We ran r2SCAN+U on the (100) surface of tetragonal LiNiNbO4 (lithium nickel niobium oxide) (P4322) (on: cation) and found that its adsorption energy E_ads of CO on a surface metal or metalloid cation is -0.54 eV. We ran DFT-r2SCAN on orthorhombic Ca2Ga3 intermetallic (Immm) and found that its E_form is -0.5 eV atom⁻¹. Experiment gives Zn2TiO4 (cubic inverse spinel, Fd-3m) an optical gap of 3.56 eV (direct Tauc plot, phase assigned within multiphase powder, diffuse reflectance Tauc plot). When tetragonal Zn2TiO4 (dizinc titanate) (P4322) is calculated with G0W0 with spin-orbit coupling, the calculated electronic band gap is 4.6 eV. Measurements on Zn3Mo2O9 (P21/m) find a volume of 14.68 Å³/atom (diffraction). When monoclinic Zn3Mo2O9 (zinc molybdenum oxide) (P21/m) is calculated with DFT-HSE06, the volume is 15 Å³/atom. Experiment gives SrZnO2 (Pnma) a band gap of 3.95 eV (nanostructure, optical absorption edge). We ran DFT-HSE06 on orthorhombic SrZnO2 (strontium zincate) (Pnma) and found that its calculated minimum direct band gap is 3.85 eV and its calculated electronic band gap E_g with SOC included is 3.85 eV. When the (11-20) surface of rhombohedral Mn2Co4GaGe (manganese cobalt gallium germanide) (R-3m) is calculated with DFT-r2SCAN, the r²SCAN ΔE_ads(H) is -1.01 eV, the r²SCAN ΔE_ads(N) is -1.11 eV and the E_ads(H) − E_ads(N) (r2SCAN) is 0.10 eV. We ran DFT-r2SCAN on the (11-22) surface of hexagonal PrPt5 intermetallic (P6/mmm) and found that its surface energy per unit area is 1.9 J m⁻². When orthorhombic SrZnSb2 (strontium zinc antimonide) (Pnma) is calculated with DFT-r2SCAN, the mass density is 5.84 g/cc, the decomposition energy (negative if stable) is -6 meV per atom, the cohesive energy (E_coh) is 2.78 eV atom⁻¹ and the density of states at the Fermi level is 0.05 per eV per atom. When orthorhombic LiCaBi intermetallic (Pnma) is calculated with r2SCAN+rVV10, the volume is 26 Å³/atom. We ran DFT-r2SCAN on rhombohedral Rb2Pd3PtO6 (rubidium palladium platinum oxide) (R-3m) and found that its E_form is -0.9 eV atom⁻¹. When the (210) surface of cubic Ca3AlO (calcium aluminum oxide) (Pm-3m) is calculated with DFT-r2SCAN, the electron work function is 2.8 eV. When Ba2Cu6As3 (P-62m) is calculated with DFT-r2SCAN, the net spin moment is 0.0 μB/atom.